Simulation summary

ScU₃Cu₈Si₈ [I4mm] / BEEF-vdW / magnetization M: 0.34 μB per atom
Pt₂Ge₃ [P6₃/mmc] / HSE06 hybrid DFT (remark: doubtful: it includes the strain energy of another functional's geometry) / E_f: -0.45 eV per atom
In₄GaAs₄Sb [R3m] / PET-OMAD-S (machine-learned potential) / atomic volume: 28.3 Å^3/atom
Ti4CrMoNi2 [P4/mmm] / r2SCAN+rVV10 / E_f: -0.20 eV per atom
MnPt₂Cd [P4/mmm] / r2SCAN meta-GGA / magnetization M: 0.00 μB per atom
CuFeBr₂I₂ [P1], (001) in-plane biaxial strain of +2% / HSE06 hybrid DFT / magnetization M: 0.00 μB per atom
Ag₁₃In₃ [Amm2] / GGA-PBEsol / E_f: -0.04 eV per atom
Ag₂PbSSe₂ [Cmc2₁] / PET-OMAD-S (machine-learned potential) / E_f: -0.08 eV per atom
Ta₄CoNi [Cmme] / DFT-LDA / calculated bandgap: 0.00 eV
AgAl₂S₄ [P4̄2m], (001) in-plane biaxial strain of +1.5% / HSE06 hybrid DFT / atomic volume: 22.5 Å^3/atom
BaCaSbBr [R-3m] / GGA-PBEsol / isotropic shear modulus μ (Hill approximation): 13.54 GPa / Young's modulus E in the Hill approximation: 35.40 GPa / c11: 48.55 GPa / c12: 26.89 GPa / c13: 22.27 GPa
CsInSe₂ [C2/c] / SOGGA / E_f: -0.86 eV per atom
BaCu2O2 [I41/amd], +2% biaxial strain in the (001) plane / r2SCAN meta-GGA (remark: doubtful) / unit-cell parameter c: 9.895 angstrom / shortest Ba nearest-neighbour distance: 2.602 angstrom; vs experiment: unstrained BaCu2O2 (I41/amd): a = 5.722, c = 10.064 Å (diffraction)
LaYFe₂CSi₂ [Cm] / SevenNet-0 (machine-learned potential) / atomic volume: 16.6 Å^3/atom
NbV4Au5 [P4/mmm] / AM05 / density of states within about 0.2 eV of the Fermi energy: 1.209 states/eV per atom
Ag₆Si₂O₇ (silver pyrosilicate) [P2/c] / SCAN (remark: doubtful: the cell may not be fully relaxed) / lowest photon energy hν with α ≥ 10 μm⁻¹: 2.116 eV / reflectance (589 nm): 19.31 % / extinction coefficient k at 589 nm: 0.464
L12 TiPt3 [Pm-3m], -0.5% uniaxial strain along [001] / rMS-RPBEl / atomic volume: 14.9 Å^3/atom; vs experiment: unstrained TiPt3 (Pm-3m): volume = 14.80 Å³/atom (diffraction)
Ag5Te2Cl [C2/m] / HSE06 hybrid DFT / calculated bandgap: 2.19 eV
ZrPd3Si5 [Imm2] / mBEEF / atomic volume: 16.7 Å^3/atom
Mn₆Ga₂Al [C2/m] / HSEsol / calculated bandgap: 0.00 eV
KMgBiCl₆ [P312], external pressure of 3 GPa / GGA-PBEsol / calculated lowest direct band-gap energy E_dir: 3.901 eV
Ba2OTe [P4/nmm] / GGA-PBEsol / calculated lowest direct band-gap energy E_dir: 1.632 eV; vs experiment: optical gap = 2.93 eV (for light polarised perpendicular to c, at an unstated temperature, by optical absorption, on a thin flake of a single crystal)
Ru₂FeAl [Fm3̄m], (110) in-plane biaxial strain of -0.8% / GGA-PBEsol (remark: not the ground state) / density of states within about 0.2 eV of the Fermi energy: 0.713 states/eV per atom / average Fermi velocity: 3.193 10⁵ m/s / spin polarization near the Fermi level: 56.08 % / maximum atom-resolved spin moment: 2.581 μB / MAE (positive for easy axis): -0.004 meV/atom / E_MCA/V (easy axis positive): -0.051 MJ/m³
cinnabar-type mercuric oxide / HSE06+D3 / average electron effective mass: 1.20 mₑ
Hf₂ZrVMn₂Si₄ [Cm], uniaxial strain ∥ [010]: +0.8% / r2SCAN meta-GGA (remark: doubtful: the average over energy may be far from the value at the Fermi level itself, and can even change the other way) / density of states within about 0.2 eV of the Fermi energy: 0.627 states/eV per atom
Zr6CuZn [Pm-3] / GGA-PBEsol / density of states within about 0.2 eV of the Fermi energy: 1.074 states/eV per atom
Cd₃Be₂STe₄ [Cm] / DFT-LDA (remark: doubtful) / hole effective mass (harmonic mean over directions): 0.256 mₑ
WBi₂ [I4/mcm] / rev-vdW-DF2 / E_f: 0.76 eV per atom
Y3Sc3Al2N8 [R3m] / r2SCAN meta-GGA / E_f: -1.76 eV per atom
Li₂Ba₂SbBi [P6̄m2] / r2SCAN meta-GGA / atomic volume: 32.8 Å^3/atom
LaYSiN₂O₂ [P3m1], using the LaYCN₂O₂ cell parameters / HSE06 hybrid DFT (remark: doubtful) / hole effective mass (harmonic mean over directions): 1.780 mₑ
CoAsO4 [Pnc2] / r2SCAN+rVV10 / elastic Debye temperature θD: 827.5 K